{"compound": "indium(III) antimonide-I", "system": "at p = 4 GPa", "expt.": "InSb (sphalerite, F-43m) at ambient pressure: band gap = 0.17 eV (300 K, direct)", "method": "r²SCAN", "calculated smallest valence-to-conduction band gap at the same k-point [eV]": 0.494}
{"compound": "rhombohedral Al4C3", "space_group": "R-3m", "system": "+4.5% biaxial strain in the (0001) plane, other dimensions held", "method": "PBEsol", "calculated smallest valence-to-conduction band gap at the same k-point [eV]": 1.829}
{"compound": "cubic perovskite cesium lead trifluoride", "method": "HSE06@PBE", "calculated smallest valence-to-conduction band gap at the same k-point [eV]": 3.654}
{"compound": "PbCdSe2", "space_group": "R3m", "method": "rSCAN", "calculated smallest valence-to-conduction band gap at the same k-point [eV]": 1.856}
{"compound": "Ti2ScKO6", "space_group": "I-42m", "method": "PBE", "calculated smallest valence-to-conduction band gap at the same k-point [eV]": 2.035}
{"compound": "cubic SrF2", "space_group": "Fm-3m", "system": "-1.5% biaxial strain in the (001) plane", "method": "r²SCAN", "calculated smallest valence-to-conduction band gap at the same k-point [eV]": 7.773}
{"compound": "cubic lead titanium oxide", "system": "optimized from Pm-3m input geometry", "method": "HSE06", "calculated smallest valence-to-conduction band gap at the same k-point [eV]": 2.740}
{"compound": "tetragonal barium dioxide", "method": "LDA (VWN)", "calculated smallest valence-to-conduction band gap at the same k-point [eV]": 2.051}
{"compound": "paraelectric LN", "expt.": "LiNbO3 (R3c): smallest direct gap = 4.12 eV (optical absorption)", "method": "HSE06", "calculated smallest valence-to-conduction band gap at the same k-point [eV]": 3.846}
{"compound": "AlSc3N4", "space_group": "Cmmm", "method": "r²SCAN", "calculated smallest valence-to-conduction band gap at the same k-point [eV]": 0.666}
{"compound": "CuAu-ordered Ga2AsP", "system": "-4.5% (001) biaxial strain, out-of-plane dimension fixed", "expt.": "GaP0.5As0.5 (alloy, F-43m): smallest direct gap = 2.04 eV (polycrystal, 1e+17 carriers per cm³, 300 K, electroreflectance)", "method": "GW (G0W0@LDA)", "calculated smallest valence-to-conduction band gap at the same k-point [eV]": 1.877}
{"compound": "B2O3 (boric oxide)", "space_group": "R-3c", "method": "PBE0@PBE", "calculated smallest valence-to-conduction band gap at the same k-point [eV]": 7.640}
{"compound": "SnSi6Ge7", "space_group": "C2", "method": "BLYP", "calculated smallest valence-to-conduction band gap at the same k-point [eV]": 1.119}
{"compound": "Zn2SnO4 (dizinc stannate)", "space_group": "Fd-3m", "system": "with the lattice vectors of Cd2SnO4", "method": "r²SCAN", "calculated smallest valence-to-conduction band gap at the same k-point [eV]": 0.541}
{"compound": "double perovskite Ba2MgWO6", "space_group": "Fm-3m", "method": "GLLB-SC", "calculated smallest valence-to-conduction band gap at the same k-point [eV]": 5.093}
{"compound": "PbGeC2", "space_group": "P-4m2", "method": "HSE06+D3(BJ)", "calculated smallest valence-to-conduction band gap at the same k-point [eV]": 1.285}
{"compound": "CaPb2I6", "space_group": "P3m1", "method": "r²SCAN+D3(BJ)", "calculated smallest valence-to-conduction band gap at the same k-point [eV]": 2.744}
{"compound": "ZnSrNF", "space_group": "P4/nmm", "method": "PBE+D4", "calculated smallest valence-to-conduction band gap at the same k-point [eV]": 1.274}
{"compound": "Bi4SeTe5", "system": "sheet, +2.4% uniaxial strain in its plane, at right angles to a shortest lattice vector", "method": "HSE06@PBE", "calculated smallest valence-to-conduction band gap at the same k-point [eV]": 1.632}
{"compound": "SiGe", "space_group": "R3m", "method": "HSE06", "calculated smallest valence-to-conduction band gap at the same k-point [eV]": 1.501}
{"compound": "CO2 (carbon dioxide)", "space_group": "P6222", "method": "PBE", "calculated smallest valence-to-conduction band gap at the same k-point [eV]": 6.467}
{"compound": "La3ScO6", "space_group": "Amm2", "method": "HSE06", "calculated smallest valence-to-conduction band gap at the same k-point [eV]": 5.285}
{"compound": "rock-salt magnesium telluride", "expt.": "MgTe (F-43m): band gap = 3.6 eV", "method": "r²SCAN", "calculated smallest valence-to-conduction band gap at the same k-point [eV]": 2.854}
{"compound": "3C-carborundum", "system": "under uniaxial strain of +1.5% in the [110] direction", "expt.": "unstrained SiC (3C, F-43m): smallest direct gap = 6.0 eV (298 K)", "method": "GW (G0W0@PBEsol)", "calculated smallest valence-to-conduction band gap at the same k-point [eV]": 5.443}
{"compound": "AlY3O6", "space_group": "R3", "method": "HSE06", "calculated smallest valence-to-conduction band gap at the same k-point [eV]": 6.363}
{"compound": "K2Te (dipotassium telluride)", "space_group": "P63/mmc", "method": "GW (G0W0@PBE)", "calculated smallest valence-to-conduction band gap at the same k-point [eV]": 3.001}
{"compound": "WMoO6", "space_group": "Amm2", "system": "(001) in-plane biaxial strain of -0.8%", "method": "HSE06@PBE", "calculated smallest valence-to-conduction band gap at the same k-point [eV]": 3.111}
{"compound": "cubic strontium titanium oxide", "system": "+3% (001) biaxial strain, out-of-plane dimension fixed", "expt.": "unstrained SrTiO3 (cubic perovskite, Pm-3m): smallest direct gap = 3.77 eV (single crystal, 300 K, spectroscopic ellipsometry)", "method": "PBEsol", "calculated smallest valence-to-conduction band gap at the same k-point [eV]": 2.048}
{"compound": "AgCsO", "space_group": "I4/mmm", "system": "I-4m2 before relaxation", "method": "mBJ", "calculated smallest valence-to-conduction band gap at the same k-point [eV]": 2.591}
{"compound": "AlRbSiO4", "space_group": "P63", "system": "under uniaxial strain of +3% in the [11-20] direction", "method": "LDA", "calculated smallest valence-to-conduction band gap at the same k-point [eV]": 4.201}
{"compound": "4H-gallium(II) selenide", "expt.": "GaSe (P63mc): band gap = 2.3 eV (film, 3 layers, 77 K, scanning tunnelling spectroscopy)", "method": "GLLB-SC", "calculated smallest valence-to-conduction band gap at the same k-point [eV]": 1.505}
{"compound": "GaIn2P2As", "space_group": "Imm2", "method": "PBE+D4", "calculated smallest valence-to-conduction band gap at the same k-point [eV]": 0.382}